First-principles data

formula, symmetry, system, theory, result, experimental value
Fe2CoGa, F-43m, -, r2SCAN+D4, volume 11.6 Å³/atom, Fe2CoGa (Fm-3m): volume = 11.99 Å³/atom (diffraction)
marcasite-type ruthenium diantimonide, "Pnnm, orthorhombic", on the r2SCAN structure, HISS, computed least direct gap 1.12 eV, "smallest direct gap = 0.79 eV (orthorhombic marcasite-type, single crystal, along c, infrared reflectivity)"